| Compound | Space group | System | Method | Remark | Result | expt. |
|---|---|---|---|---|---|---|
| YAB (YAB) | - | - | r²SCAN+D4 | - | compression modulus 208 GPa | - |
| Heusler Ni2VSn | Fm-3m | - | HSE06 | - | ΔHf -0.30 eV/atom | - |
| Heusler Ru₂MnGa | Fm-3m | - | LDA | in its own antiferromagnetic order | net magnetization 0.00 μ_B/atom | - |
| β-thorium disilicide | - | - | revTPSS | - | mean atomic volume 20.0 A^3/atom | volume 19.35 Å³/atom (diffraction) |
| neodymium scandate (NdScO₃) | Pnma | - | B3LYP | of the electrons alone, at long wavelengths | refractive index 2.06; optical anisotropy Δn 0.0495 | NdScO3 (Pnma): refractive index 2.15 (film, ellipsometry at 400 nm) |
| 1T-ZrS2 | P-3m1 | - | revTPSS | it relaxed far from the starting structure | mean atomic volume 29.3 A^3/atom | - |
| xenotime erbium phosphate | - | - | r2SCAN | 4f levels left out | theoretical energy gap 6.94 eV | - |
| K₂AgIn₃Se₆ | C2/c | - | r2SCAN | - | unit-cell parameter a 11.778 Å; cell length b 11.764 Å; cell parameter along the c axis 21.461 Å; crystallographic angle β 98.11 deg | - |
| M'-yttrium tantalate | P2/c | - | RPBE | - | mean atomic volume 13.2 A^3/atom | volume 12.21 Å³/atom (diffraction) |
| NaCl-type thulium monotelluride | - | 4f electrons in the valence | PBEsol+U | - | electronic dielectric constant 9.40 | electronic permittivity 4.5 |
| CsPbI₂Br | Pnma | - | BEEF-vdW | - | mean atomic volume 48.8 A^3/atom | CsPbI2Br (P21/m): volume 48.16 Å³/atom (295 K, diffraction) |
| zirconium silicon sulfide (ZrSiS) | P4/nmm | - | SCAN | - | aggregate shear modulus 96.0 GPa; polycrystalline Young's modulus E 233 GPa; ν (polycrystalline) 0.215; single-crystal elastic constant C11 278 GPa; single-crystal elastic constant C12 72.2 GPa; single-crystal elastic constant C13 82.0 GPa | - |
| francisite (BiCu₃O₂(SeO₃)₂Cl) | - | - | r²SCAN+U+rVV10 | - | net magnetization 0.20 μ_B/atom | - |
| Sm₄GaSbS₉ | Aea2 | - | PBE | - | mean atomic volume 23.3 A^3/atom | volume 22.52 Å³/atom (293 K, diffraction) |
| gallium phosphide (GaP) | - | - | SCAN | without LO-TO splitting | highest Γ-point phonon frequency 360 cm-1 | highest zone-centre phonon 367.3 cm⁻¹ (zinc blende, 300 K, Raman scattering) |
| NbMn2 | P63/mmc | - | r²SCAN+rVV10 | in its own antiferromagnetic order | net magnetization 0.00 μ_B/atom | - |